Simulation summary

| compound | symmetry | theory | remark | result | experiment |
|---|---|---|---|---|---|
| tetragonal CdAt$_2$ | I$\bar{4}$2d, #122 | HSE | - | crystal density 6.032 g/cc; average nearest-neighbor distance 2.905 angstrom; lattice parameter along the a axis 6.849 angstrom; length of lattice vector c 12.50 angstrom; average of the 4 shortest interatomic distances from the Cd site 2.905 angstrom | - |
| cubic Sr-Pt-Pb compound SrPtPb | P2$_1$3, #198 | r²SCAN | - | crystal density 9.024 g/cc; average nearest-neighbor distance 2.849 angstrom; lattice parameter along the a axis 7.118 angstrom; average of the 3 shortest interatomic distances from the Pb site 2.692 angstrom | - |
| cubic trimanganese silicide (Mn$_3$Si) | Fm$\bar{3}$m, #225 | r²SCAN | - | crystal density 6.585 g/cc; average nearest-neighbor distance 2.509 angstrom; lattice parameter along the a axis 5.795 angstrom; average of the 8 shortest interatomic distances from the Mn site 2.509 angstrom | density 6.71 g/cm³ (low temperature form, pycnometry), a = 5.72 Å (D0_3) |
| LaPtPO | P4/nmm | r²SCAN | - | crystal density 8.749 g/cc; average nearest-neighbor distance 2.401 angstrom; lattice parameter along the a axis 4.216 angstrom; length of lattice vector c 8.135 angstrom; average of the 4 shortest interatomic distances from the P site 2.400 angstrom | - |
| CrB3 | R-3m | r²SCAN | - | crystal density 4.436 g/cc; average nearest-neighbor distance 1.827 angstrom; lattice parameter along the a axis 5.128 angstrom; length of lattice vector c 8.327 angstrom; average of the 12 shortest interatomic distances from the Cr site 2.202 angstrom | - |
| trigonal Mn$_7$MgS$_4$Se$_4$ | P3m1, #156 | r²SCAN | not the ground state | crystal density 3.662 g/cc; average nearest-neighbor distance 2.475 angstrom; lattice parameter along the a axis 4.101 angstrom; length of lattice vector c 26.56 angstrom; average of the 4 shortest interatomic distances from the Mn site 2.507 angstrom | - |
| PbSi8C | R3m | r²SCAN | - | crystal density 3.735 g/cc; average nearest-neighbor distance 2.260 angstrom; lattice parameter along the a axis 3.798 angstrom; length of lattice vector c 47.38 angstrom; average of the 4 shortest interatomic distances from the Pb site 2.568 angstrom | - |
| monoclinic In$_3$GeBi | P2$_1$/m, #11 | GGA-PBEsol | - | crystal density 8.127 g/cc; average nearest-neighbor distance 2.950 angstrom; lattice parameter along the a axis 4.520 angstrom; length of lattice vector b 4.975 angstrom; length of lattice vector c 11.51 angstrom; ∠(a, c) of the conventional cell 98.81 ° | - |
| FePbTeO6 | P-31c | r²SCAN | - | crystal density 6.696 g/cc; average nearest-neighbor distance 1.966 angstrom; lattice parameter along the a axis 5.081 angstrom; length of lattice vector c 10.80 angstrom | - |
| orthorhombic ZrNAt | Pmmn, #59 | r²SCAN+D3(BJ) | - | crystal density 6.890 g/cc; average nearest-neighbor distance 2.451 angstrom; lattice parameter along the a axis 3.799 angstrom; length of lattice vector b 4.110 angstrom; length of lattice vector c 9.732 angstrom; average of the 4 shortest interatomic distances from the Zr site 2.160 angstrom | - |
| triclinic C$_{18}$H$_{10}$S$_4$ | P$\bar{1}$, #2 | r²SCAN+D3(BJ) | - | crystal density 1.530 g/cc; average nearest-neighbor distance 1.239 angstrom; lattice parameter along the a axis 7.266 angstrom; length of lattice vector b 7.273 angstrom; length of lattice vector c 8.130 angstrom; S-site bond distance averaged over the first neighbor shell 1.714 angstrom | - |
| Heusler Co$_2$MnSi | - | r²SCAN | - | crystal density 7.658 g/cc; average nearest-neighbor distance 2.419 angstrom; lattice parameter along the a axis 5.585 angstrom; average of the 8 shortest interatomic distances from the Co site 2.419 angstrom | a = 5.646 Å (powder X-ray diffraction) |
| Cr4Mn3Ru | Pmmm | r²SCAN | - | crystal density 8.662 g/cc; average nearest-neighbor distance 2.401 angstrom; lattice parameter along the a axis 2.837 angstrom; length of lattice vector b 4.020 angstrom; length of lattice vector c 7.963 angstrom; Cr-site bond distance averaged over the first neighbor shell 2.583 angstrom | - |
| monoclinic Mg-Cd-Sc-Al compound MgCd$_2$Sc$_6$Al$_3$ | C2/m, #12 | r²SCAN | - | crystal density 4.011 g/cc; average nearest-neighbor distance 2.967 angstrom; lattice parameter along the a axis 9.765 angstrom; length of lattice vector b 6.943 angstrom; length of lattice vector c 7.736 angstrom; ∠(a, c) of the conventional cell 108.8 ° | - |
| monoclinic ScInSe$_3$ (scandium indium selenide) | P2$_1$/m, #11 | GGA-PBEsol | - | crystal density 5.389 g/cc; average nearest-neighbor distance 2.663 angstrom; lattice parameter along the a axis 6.531 angstrom; length of lattice vector b 3.937 angstrom; length of lattice vector c 9.794 angstrom; ∠(a, c) of the conventional cell 103.9 ° | - |
| orthorhombic V-Cr-In compound V$_6$Cr$_5$In | Immm, #71 | r²SCAN | - | crystal density 7.266 g/cc; average nearest-neighbor distance 2.484 angstrom; lattice parameter along the a axis 4.191 angstrom; length of lattice vector b 5.962 angstrom; length of lattice vector c 12.45 angstrom; average of the 14 shortest interatomic distances from the In site 2.791 angstrom | - |
| orthorhombic Rb$_2$Ag$_2$TiSe$_4$ (rubidium silver titanium selenide) | C222, #21 | HSE | - | crystal density 4.641 g/cc; average nearest-neighbor distance 2.719 angstrom; lattice parameter along the a axis 6.246 angstrom; length of lattice vector b 13.86 angstrom; length of lattice vector c 6.204 angstrom; average of the 4 shortest interatomic distances from the Ti site 2.411 angstrom | - |
| trigonal Pb$_3$Cd$_3$S$_2$Se$_4$ | P3m1, #156 | HSE | - | crystal density 5.693 g/cc; average nearest-neighbor distance 2.711 angstrom; lattice parameter along the a axis 4.333 angstrom; length of lattice vector c 24.02 angstrom; average of the 4 shortest interatomic distances from the Pb site 2.929 angstrom | - |
| MgAl2PbO6 | R3 | r²SCAN | - | crystal density 6.338 g/cc; average nearest-neighbor distance 1.921 angstrom; lattice parameter along the a axis 5.091 angstrom; length of lattice vector c 13.36 angstrom; average of the 6 shortest interatomic distances from the Pb site 2.192 angstrom | - |
| tetragonal ScBaSiF | P4/nmm, #129 | r²SCAN | - | crystal density 3.785 g/cc; average nearest-neighbor distance 2.697 angstrom; lattice parameter along the a axis 4.648 angstrom; length of lattice vector c 9.317 angstrom; average of the 4 shortest interatomic distances from the Sc site 2.711 angstrom | - |
| HfZrTiTe6 | Cm | r²SCAN+D3(BJ) | - | crystal density 6.763 g/cc; average nearest-neighbor distance 2.827 angstrom; lattice parameter along the a axis 15.02 angstrom; length of lattice vector b 3.907 angstrom; length of lattice vector c 9.517 angstrom; ∠(a, c) of the conventional cell 107.8 ° | - |
| tetragonal Ru$_2$HfGe$_2$ (ruthenium hafnium germanide) | I4/mmm, #139 | r²SCAN | - | crystal density 10.64 g/cc; average nearest-neighbor distance 2.539 angstrom; lattice parameter along the a axis 4.159 angstrom; length of lattice vector c 9.492 angstrom; average of the 4 shortest interatomic distances from the Ru site 2.393 angstrom | - |
| V5S2 | I4/mmm | r²SCAN+D3(BJ) | - | crystal density 5.504 g/cc; average nearest-neighbor distance 2.423 angstrom; lattice parameter along the a axis 3.045 angstrom; length of lattice vector c 20.75 angstrom; average of the 5 shortest interatomic distances from the S site 2.379 angstrom | - |
| monoclinic Pt$_2$NbS$_4$Te$_2$ | C2/m, #12 | r²SCAN+D3(BJ) | - | crystal density 7.173 g/cc; average nearest-neighbor distance 2.473 angstrom; lattice parameter along the a axis 18.59 angstrom; length of lattice vector b 3.579 angstrom; length of lattice vector c 6.071 angstrom; ∠(a, c) of the conventional cell 96.75 ° | - |